| compound | space group | case | experiment | functional | calculated band gap [eV] |
|---|---|---|---|---|---|
| hexagonal TiSi2C3 | No. 186 | +3% uniaxial strain along [0001] | - | ωB97X | 6.03 |
| monoclinic Fr3Cs2HBr4 | No. 12 | - | - | DFT (PBEsol) | 2.73 |
| trigonal BaSi2 | P-3m1 | - | BaSi2 (orthorhombic BaSi2 type, Pnma): band gap = 1.3 eV (300 K, indirect) | MS-B86bl | 0.00 |
| trigonal hafnium zirconium titanium selenide (HfZrTiSe6) | No. 149 | at 1 GPa | - | vdW-DF-cx | 0.00 |
| tetragonal intermetallic Hg3Cu | No. 139 | - | - | DFT (PBEsol) | 0.00 |
| RbCs2As | Fm-3m | - | - | r²SCANh | 1.17 |
| triclinic Li2InGaS3Se | No. 1 | - | - | HSE06 hybrid DFT | 3.44 |
| cubic intermetallic BaSrCuAg | No. 216 | on the lattice of BaSrPdAg | - | HSE06 hybrid DFT | 0.00 |
| Zr4PtGa | I422 | - | - | HSE12s | 0.00 |
| monoclinic rubidium barium thorium telluride (Rb2BaThTe4) | No. 10 | - | - | rev-vdW-DF2 | 1.40 |
| monoclinic KHBrI | No. 6 | - | - | PBE0 | 5.48 |
| hexagonal tungsten nitride (W2N) | No. 194 | +1.6% biaxial strain in the (0001) plane, other dimensions held | - | HSE06 hybrid DFT | 0.00 |
| rhombohedral Al6GaN3As4 | No. 160 | - | - | HISS+SOC | 0.00 |
| rhombohedral Al5B2P2N5 | No. 160 | - | - | r2SCAN meta-GGA | 0.00 |
| orthorhombic lead tin sulfide (PbSn3S4) | No. 65 | - | - | SOGGA11 | 0.00 |
| trigonal Ge3S4Se2 | No. 156 | - | - | MGGAC | 0.72 |
| monoclinic CdSbBr | No. 11 | - | - | HSE06+D3(BJ) | 1.26 |
| rhombohedral palladium gallium oxide (PdGaO2) | No. 166 | - | - | optB88-vdW | 0.00 |
| cubic beryllium zinc selenide (Be3ZnSe4) | No. 215 | at 12 GPa | - | HSE06 hybrid DFT | 3.32 |
| La4SnSe2S | I4/mmm | - | - | rev-vdW-DF2 | 0.00 |
| tetragonal zinc scandium indium nitride (ZnSc2InN) | No. 123 | on the lattice of MgSc2InN | - | HSE06 hybrid DFT | 0.00 |
| orthorhombic SO2 | No. 26 | - | - | DFT-LDA | 4.16 |
| orthorhombic Ge2Sc | No. 69 | - | Ge2Sc (Cmcm): band gap = 0 eV (a metal, no gap) | SG4 | 0.00 |
| cubic intermetallic TiCuCoAl | No. 216 | - | - | SCAN | 0.00 |